Calculated properties

At the GGA-PBEsol level, FeNb4Ta3 (P4/mmm, #123) (ferromagnetic (110) sheets with alternating magnetization) (remark: doubtful: differences from other cells or methods may come from unequal k-meshes, smearings or other settings) shows an energy relative to the ferromagnetic start of 47.82 meV per Fe atom. At the GGA-PBEsol level, Ag12CuIn3 (P4/mmm) shows a density of states within about 0.4 eV of the Fermi level of 0.295 states/eV per atom. According to PET-OMAD-S (machine-learned potential), α-cristobalite germania (applied [100]–[001] shear of +2.4%) has an energy relative to the unstrained cell of 1.155 meV/atom and a shear stress of 1.038 GPa. At the r2SCAN+SOC level, CaInLaSn (Amm2, #38) shows a volume of 31.7 Å³/atom. According to r2SCAN+D3(BJ), C8H6N2O2S4 (P-1, #2) (at 6 gigapascals) has a mean electron mass of 0.45 m_e. According to r²SCAN, MoNi5 (P-62m) (at 5 GPa) has a volume of 11.0 Å³/atom. At the HSE level, V2RhPt (Cmmm) (remark: doubtful: it includes the strain energy of another functional's geometry) shows an energy of formation of -0.58 eV/atom. According to HSE, Tl2Cu2ZrSe4 (C2/m) (+1% biaxial strain in the (001) plane) has a calculated band gap of 1.00 eV. At the WC level, NiRu7 (P-6m2) (-1.5% biaxial strain in the (10-10) plane) shows a density of states within about 0.2 eV of the Fermi level of 1.098 states/eV per atom. At the HSE06+D3(BJ) level, C2N2S3 (Pnma, #62) shows a calculated smallest direct gap of 3.818 eV. According to OFR2, Rh3SnTa12 (Fm-3, #202) (remark: doubtful: it includes the strain energy of another functional's geometry) has an energy of formation of -0.22 eV/atom. According to LDA+U, PrAuAl3 (I4mm) has a net moment of 0.48 μB/atom. According to SCAN, CaYPd4Si2P2 (P4mm) has a density of states within about 0.2 eV of the Fermi level of 0.376 states/eV per atom. According to HSE06+D3, hcp argon has a calculated band gap of 10.18 eV. In experiments on Ar (solid, Fm-3m), the band gap is 14.3 eV (solid, not at room temperature). At the SevenNet-0+D3(BJ) (machine-learned potential) level, ordered Mg0.5Cd0.5PbO2 (Pmm2, #25) (remark: doubtful: it relaxed to a cell whose proportions differ from the given one's by over 8%) shows an energy of formation of -1.34 eV/atom. At the N12 level, Co4PdSc5 (P4/mmm, #123) (-3% biaxial strain in (001), no Poisson relaxation) shows a density of states within about 0.2 eV of the Fermi level of 0.444 states/eV per atom and a mean in-plane stress, positive in tension of -9.718 GPa. According to SOGGA, Si5Se5S (Cm) has a density of states within about 0.4 eV of the Fermi level of 0.318 states/eV per atom. At the rVV10+U level, Ag2UO4 (I4/mmm) shows a hole mass (harmonic mean over directions) of 1.436 m_e, a shear modulus (Hill average) of 14.47 GPa, a Young's modulus (Hill average) of 41.40 GPa, an elastic constant C11 of 155.8 GPa and an elastic constant C12 of 68.66 GPa. At the HSE level, θ-Al2O3 (C2/m) (+3.6% uniaxial strain along [100]) shows a calculated band gap of 6.49 eV. As measured, unstrained Al2O3 (θ, C2/m) has a band gap of 7.4 eV. According to r²SCAN, FeMn3Ti4 (I4/mmm, #139) has a density of states within about 0.4 eV of the Fermi level of 1.082 states/eV per atom. At the GGA-PBEsol level, Cu2Yb (Fd-3m, #227) (in the YbPt2 lattice) (remark: 4f moments left out) shows a largest spin moment on one atom of 0.000 μB. At the revPBE0 level, Ge2PbSSe2 (Imm2, #44) shows a calculated band gap of 1.32 eV. According to HSE, La4O7Pd (C2/m, #12) has a lattice constant a of 13.35 Å, a lattice constant b of 4.046 Å, a lattice constant c of 9.348 Å, a density of 6.971 g/cm³, a mean distance to the nearest neighbour of 2.228 Å and a β of the conventional cell of 133.1 °. Experimentally, it has a = 13.469, b = 4.026, c = 9.448 Å (diffraction, on the paper's own axes). According to rev-vdW-DF2, AuCuZn4 (C2/m, #12) has a density of states within about 0.2 eV of the Fermi level of 0.207 states/eV per atom. According to DD-r2SCANH, NaC9H7O7 (P-1, #2) (-1.5% uniaxial deformation along [001], cell otherwise fixed) has a calculated band gap of 6.17 eV. According to PET-OMat-S (machine-learned potential), elemental silver (Im-3m, #229) has an elastic constant C11 of 84.32 GPa, an elastic constant C12 of 90.92 GPa and an elastic constant C44 of 51.01 GPa. According to r²SCAN, O6ScSr2Ta (P4/mmm, #123) (in the Ba2ScTaO6 lattice) (remark: doubtful) has a hole mass (harmonic mean over directions) of 1.502 m_e. At the HSE level, FK3S (Pm-3m, #221) shows an energy of formation of -1.74 eV/atom. According to DFT-LDA, AuMoPt (Cmmm, #65) has a density of states within about 0.2 eV of the Fermi level of 0.734 states/eV per atom. At the PET-OMAD-S (machine-learned potential) level, VMo8 (I4/mmm) shows a volume of 15.1 Å³/atom. According to MACE-MPA-0 (machine-learned potential), PbZn7O8 (P3m1) has a volume of 13.4 Å³/atom. According to MACE-MPA-0 (machine-learned potential), CN3Ti2V2 (Cmmm, #65) has a lowest optical phonon at the zone centre (negative if imaginary) of 141.1 cm⁻¹.